Computed values

DFT-r2SCAN predicts that TiVP (space group Pnma) has a r2SCAN resistivity of a square wire of width 8 nm at 300 K, including any spin-orbit correction of 56.3 μΩ cm, a Drude relaxation time at 300 K (r2SCAN, with any spin-orbit correction) of 19.0 fs, a Ziman resistivity ρe-ph at T = 77 K (r²SCAN plus SOC correction, if any) of 2.29 μΩ cm, a plasma frequency ωp (r²SCAN, with any spin-orbit correction) of 2.75 eV, a d ln ρe-ph/dT at T = 300 K (r2SCAN, SOC-corrected where applicable) of 0.421 % per K and a ratio of the resistivity along the least conductive direction to that along the most conductive of 1.35.
DFT-r2SCAN predicts that Cu2HgSiSeS3 (space group Cm) has a κL along the highest-κ direction at 300 K (r2SCAN, BTE) of 1.57 W/(m K).
isotropic Eliashberg theory in r2SCAN predicts that intermetallic La3Au8Al3 (space group C2/m) has a superconducting transition temperature from isotropic Eliashberg theory of 0.7 K.
the RPA on the spins' coupling (on r2SCAN+U's orbitals) predicts that the magnesium nickel oxide Mg3NiO4 (space group Pm-3m) has a RPA energy gain of ferromagnetic over antiparallel alignment of -135 meV per magnetic atom and a RPA cation–anion–cation exchange constant of -22.5 meV.
Experimentally, Cu2CdGeS4 (orthorhombic, Pmn21) has a density of 4.6067 g/cm³ (X-ray density). DFT-r2SCAN gives stannite Cu2CdGeS4 a calculated density of 4.62 g/cc, an energy relative to competing phases of -5 meV atom⁻¹ and an atomization energy per atom of 3.59 eV per atom.
an optimally tuned hybrid (PBE-based) gives the calcium silver selenide CaAg2Se2 (space group P-3m1) an optimally tuned short-range exact-exchange fraction of 31.2 % and a Wannier spread Ω of the orbital used for tuning of 2.62 Å².
an optimally tuned hybrid (PBE-based) gives RbCu2VS4 (space group Ama2) an optimally tuned short-range exact-exchange fraction of 22.8 % and a Wannier spread Ω of the orbital used for tuning of 2.23 Å².
strained cells' levels (r2SCAN, without spin-orbit coupling) predicts that Ga2GeS (space group I-42d) (temperature: 900, bands: hse06, carriers: electrons, doping: 19) has an electron DP constant of 7.7 eV.
DFT-r2SCAN gives AlMo4S8 (space group F-43m) a calculated density of 4.73 g/cc, an energy relative to competing phases of -26 meV atom⁻¹ and an atomization energy per atom of 4.83 eV per atom.
DFT-r2SCAN gives a (20-21)-oriented surface of TiVGeC (space group P6_3mc) a surface energy γ of 1.92 J/m^2.
derived from HSE06, and from the Bethe-Salpeter equation (on r2SCAN's bands, from G0W0's gap), with any spin-orbit correction predicts that the barium lutetium oxide Ba3Lu4O9 (space group R3) has a spin-orbit-corrected transition energy of the lowest dipole-allowed exciton of 5.09 eV.
Experimentally, LuVO4 (I41/amd) has a highest zone-centre phonon of 901 cm⁻¹ (Raman). r2SCANh gives zircon-type LuVO4 (space group I41/amd) (remark: without LO-TO splitting) a maximum zone-center phonon frequency (no LO-TO splitting) of 942 cm^-1.